Computed values

At the LDA level, scandium niobate in C2/m shows a theoretical band-gap energy of 3.4 eV. Experiment gives ScNbO4 (P2/c) an optical gap of 4.8 eV (from a fit with excitons, not a Tauc plot, at room temperature, by diffuse reflectance, on a powder).
At the LDA level, delafossite silver aluminum oxide in R-3m (+1% (0001) biaxial strain, out-of-plane dimension fixed) shows a theoretical band-gap energy of 1.6 eV. In experiments on unstrained AgAlO2 (3-layer polytype, R-3m), the band gap is 3.2 eV (powder, diffuse reflectance).
At the r²SCAN level, AlPt2In in Pmm2 shows an enthalpy of formation of -0.7 eV atom⁻¹.
At the PBEsol level, SrZn2F6 in P-31m shows a polycrystalline shear modulus in the Voigt-Reuss-Hill approximation of 25.75 GPa, a polycrystalline Young's modulus (Hill) of 69.10 GPa, a C11 of 113.1 GPa, a C12 of 63.85 GPa and a C13 of 56.99 GPa.
At the LMBJ level, wurtzite CdSe in P63mc (+2% biaxial strain in the (10-10) plane) shows a theoretical band-gap energy of 1.8 eV. Experimentally, unstrained CdSe (P63mc) has a band gap of 1.74 eV (300 K).
At the r²SCAN level, Cu3AsSe4 in P-43m (at 1.5 gigapascals) shows a lattice parameter along the a axis of 5.518 Å, a mass per unit volume of 5.746 g/cm^3, a nearest-neighbor distance averaged over all atoms of 2.378 Å, a shortest Se nearest-neighbour distance of 2.365 Å, a maximum first-shell Se–neighbour separation r_max of 2.467 Å and a relative volume change of -2.078 %. In the lab, Cu3AsSe4 (I-42m) at ambient pressure shows a density of 5.61 g/cm³.
According to LDA, Sc3AlGeO8 in Cm has an electron band mass of 0.74 m_e.
At the r2SCAN+D3(BJ) level, IrIn6 in P4/mmm (remark: doubtful) shows a density of states N(E) averaged over approximately EF ± 0.2 eV of 0.462 states/eV per atom.